PBE run on Mg4Cu3O7 in R-3m finished: formation energy = -1.72 eV per atom
PBEsol run on NbV2WSi8 in Pmmm (remark: doubtful: it includes the strain energy of another functional's geometry) finished: formation energy = -0.51 eV per atom
PBE run on CdHgSeTe in P3m1 (remark: doubtful) finished: elastic constant C44 = 10.71 GPa, Poisson's ratio (Hill average) = 0.359, longitudinal speed of sound in a polycrystal = 2.898 km/s, transverse speed of sound in a polycrystal = 1.358 km/s, elastic Debye temperature = 140.7 K
optB88-vdW run on BiSbO2Te2 in Cmmm, under 3 GPa finished: volume = 24.3 Å³ per atom
PW91 run on 4H-germanium, +2% biaxial strain in (0001), no Poisson relaxation (remark: without LO-TO splitting) finished: highest zone-center phonon frequency = 260 cm⁻¹ [experimental value: unstrained Ge (diamond, Fd-3m): highest zone-centre phonon = 300.7 cm⁻¹ (single crystal, 298 K, Raman scattering)]
LDA run on Y2In3N5 in Immm (remark: doubtful: it includes the strain energy of another functional's geometry) finished: formation energy = -0.83 eV per atom
rev-vdW-DF2 run on nickel(II) oxide in P4/nmm finished: density = 5.961 g/cm³, mean distance to the nearest neighbour = 1.901 Å, lattice constant a = 3.716 Å, lattice constant c = 3.014 Å, mean distance from the Ni site to its 4 nearest neighbours = 1.901 Å [experimental value: NiO (NaCl type, Fm-3m): density = 6.8 g/cm³ (pycnometry)]
PET-OMAD-S (machine-learned potential) run on cubic BAs in F-43m finished: shear modulus (Hill average) = 107.7 GPa, Young's modulus (Hill average) = 254.7 GPa, elastic constant C11 = 243.3 GPa, elastic constant C12 = 78.90 GPa, elastic constant C44 = 129.1 GPa, Poisson's ratio (Hill average) = 0.182 [experimental value: shear modulus = 128 GPa (cubic), Young's modulus = 388 GPa (cubic, single crystal), C11 = 285 GPa (zinc blende, single crystal, surface acoustic waves and picosecond ultrasonics), C12 = 79.5 GPa (cubic, single crystal, 298 K), C44 = 149 GPa (cubic, single crystal, 298 K), Poisson's ratio = 0.22 (cubic)]
PET-OMat-S (machine-learned potential) run on cubic CsPbCl3 in Pm-3m, +0.8% biaxial strain in the (111) plane finished: volume = 37.9 Å³ per atom [experimental value: unstrained CsPbCl3 (Pm-3m): volume = 35.22 Å³/atom (diffraction)]
PBEsol run on K2ClBr in R-3m, -1% biaxial strain parallel to (0001) finished: static dielectric constant = 5.1
LDA run on NbSeTe in P3m1, +2.25% biaxial strain parallel to (0001) finished: theoretical band gap = 0.00 eV
TPSS run on GeSi3C3Sn in Pm, under uniaxial strain of +0.75% in the [001] direction finished: density of states within about 0.4 eV of the Fermi level = 0.089 states/eV per atom
r²SCAN run on Ca4SnPbO8 in P2/m, -2% biaxial strain parallel to (100) finished: energy relative to the unstrained cell = 9.466 meV/atom, mean in-plane stress, positive in tension = -5.462 GPa
r²SCAN run on ZrSiC2 in P63mc finished: mean electron effective mass = 0.25 electron masses
PBEsol run on FeZn13 in C2/m, +1.5% shear deformation between [100] and [010] finished: density of states within about 0.4 eV of the Fermi level = 0.296 states/eV per atom, energy relative to the unstrained cell = 0.654 meV/atom, shear stress = 1.001 GPa
rigid-ion Morse (force field) run on titanium orthosilicate in P2, under uniaxial strain of +1.5% in the [001] direction finished: energy relative to the unstrained cell = 0.625 meV/atom, uniaxial stress, positive in tension = 0.921 GPa